First-principles data

tetragonal Be1 O2 Zn1 (#92) was studied in PBE, where its density equals 4.59 g/cm³ and its cohesive energy equals 4.80 eV/atom.

Within r2SCAN+U, trigonal Cl6 Mg1 Rb1 V1 (#149) is found to have a largest atomic moment of 1.76 μB, a magnetisation of 0.09 T and a lead of parallel spins over the best other order of 0.0 meV per magnetic atom.

spinel zinc manganite was studied in r2SCAN+U, where its lead of parallel spins over the best other order equals -44 meV per magnetic atom.

trigonal Cl6 Na1 V1 W1 (#149) was studied in r2SCAN+U, where its net moment equals 0.00 μB/atom.

Within r²SCAN, orthorhombic Ag1 Al1 F6 Mg1 (#51) is found to have an energy of formation of -3.24 eV/atom.

Within r2SCAN+rVV10, monoclinic Cr2 Pb1 S4 (#10) is found to have an energy of formation of -0.90 eV/atom.

tetragonal Ca2 H7 La1 (#139) was studied in r2SCANh, where its energy of formation equals -0.69 eV/atom.

Within r2SCAN+U, monoclinic Co1 F5 Zn1 (#15) is found to have a largest atomic moment of 3.10 μB, a magnetisation of 0.00 T and a lead of parallel spins over the best other order of -20 meV per magnetic atom.

beta-silver bismuth selenide was studied in HSE06, where its computed least direct gap equals 1.39 eV.

Within PBE, cubic Cu1 Sn1 Tm1 (#216) is found to have an energy of formation of -0.59 eV/atom.

Within r²SCAN, cubic Fe4 Hf1 Sb1 (#216) is found to have a net moment of 1.51 μB/atom.

Within r2SCAN+U, cubic Ca1 Co2 O4 (#227) is found to have a density of 4.93 g/cm³ and an energy above competing phases of 132 meV/atom.

hexagonal As1 Lu1 Pd1 (#189) was studied in r²SCAN, where its density equals 10.73 g/cm³, its cohesive energy equals 5.00 eV/atom and its states at Fermi level equals 0.106 per eV per atom.

Within r²SCAN, Na5Pu3O12 (P-6) (remark: the magnetic order is undecided) is found to have a largest atomic moment of 1.64 μB, a magnetisation of 0.20 T, a size of the spin polarisation at Fermi level of 100 % and a lead of parallel spins over the best other order of 0.0 meV per magnetic atom.

Within HSE06, chalcopyrite CuGaS2 (I-42d) is found to have a volume of 18.9 Å³/atom. Experiment gives CuGaS2 (I-42d) a volume of 18.75 Å³/atom (diffraction).

tetragonal As2 Ga4 S1 Si1 (#121) was studied in HSE06+D3, where its energy of formation equals -0.36 eV/atom.

Within HSE06, rhombohedral Al(SeO3)Br·6H2O (#146) is found to have a computed least direct gap of 6.77 eV.

Within r²SCAN, triclinic Al1 Mo1 O4 (#2) is found to have a bulk modulus of 234 GPa.

orthorhombic B1 Rh8 (#63) was studied in r²SCAN, where its energy above competing phases equals 35 meV/atom and its states at Fermi level equals 1.28 per eV per atom.

Within r²SCAN, cubic Nb1 Ru1 Sn1 (#216) is found to have an energy of formation of -0.19 eV/atom.

monoclinic Co1 O4 Sr3 (#15) was studied in r2SCANh, where its band gap by r2SCANh equals 2.92 eV and its excess of the least direct gap over the band gap by r2SCANh equals 0.10 eV.

Within r2SCAN+rVV10, triclinic Bi1 Br1 I5 V1 (#1) is found to have an energy of formation of -0.65 eV/atom.

Within r²SCAN, Rb2O2 (P62) is found to have a volume of 29.0 Å³/atom.

CaMnO3 (Pnma) was studied in r2SCAN+U, where its largest atomic moment equals 2.53 μB, its magnetisation equals 0.00 T and its lead of parallel spins over the best other order equals -20 meV per magnetic atom. Experimentally, CaMnO3 (Pnma) has an ordered moment of 2.6 μB (for Mn).

Within r2SCANh, tetragonal Li4 Se4 Ti1 (#121) is found to have a net moment of 0.00 μB/atom.

Suzuki-type Na6MnCl8 was studied in r2SCAN+U, where its density equals 2.27 g/cm³ and its energy above competing phases equals -3 meV/atom.

Within r²SCAN, Sr2EuGa6 (P6/mmm) is found to have a shear modulus of 37.9 GPa and a Young's modulus of 90 GPa.

Within r2SCAN+rVV10, monoclinic Ag1 F3 Li1 (#9) is found to have a density of 4.77 g/cm³ and a cohesive energy of 3.51 eV/atom.

Cs2AgBSe4 (Pc) was studied in r2SCAN+rVV10, where its volume equals 30.8 Å³/atom.

trigonal Br2 Mg2 Na1 P1 (#164) (gap: G0W0, wavelength: 589, thickness: 500) was studied in r2SCAN+rVV10 with independent particles and G0W0's gap, at 589 nm, where its refractive index at 589 nm, if that lies below the direct gap equals 2.04 and its birefringence at 589 nm, if that lies below the direct gap equals 0.112.

Within r²SCAN, monoclinic Cr2 Ga1 O8 Tl1 (#12) is found to have an energy of formation of -1.78 eV/atom.

Within r²SCAN, LiMnInS3 (R3m) is found to have a computed band gap of 1.99 eV.